Calculated properties

Crystal	Space group	System	Method	Remark	Result	expt.
orthorhombic Co3Pd	Pmmm	(110)-oriented surface, 6.2 Å thick film	DFT-PBEsol	-	D(E) averaged from about 0.2 eV below to about 0.2 eV above EF 1.112 states/eV per atom; spin polarization near the Fermi level -81.26 %; maximum local spin moment 1.865 μ_B	-
rhombohedral CGe3Ru4	R3	neutral Ru-site vacancy (site 2 of 2), 32-atom host supercell, chemical potentials taken from the elemental phases	DFT-r2SCAN	doubtful: it includes the strain energy of another functional's geometry	E_form 1.65 eV	-
cubic LiMnPd2	Fm-3m	(110)-oriented surface, 8.5 Å thick film	PW91	-	workfunction 4.13 eV	-
rhombohedral PdRuSi4	R-3m	neutral Si antisite on the Ru site, 24-site supercell	DFT (LDA)	-	D(E) averaged from about 0.4 eV below to about 0.4 eV above EF 0.356 states/eV per atom	-
orthorhombic CoGeNiSi	Pmn21	-	DFT-PBEsol	doubtful: it includes the strain energy of another functional's geometry	E_f -0.47 eV/atom	-
orthorhombic Co2Ge3Hf3	Cmcm	(001)-oriented surface, 19.7 Å thick film	DFT-r2SCAN	-	workfunction 4.57 eV	-
Al	-	(0001) thin film, with a thickness of about 12 Å	DFT-PBE	-	workfunction 4.12 eV	-
trigonal SSeW	P-3m1	two-dimensional (2D) nanosheet, 3 monolayers	DFT (LDA)	-	calculated band gap 0.75 eV	SSeW (P3m1): optical gap = 1.9 eV (film, 1 layer, 0 K, photoluminescence)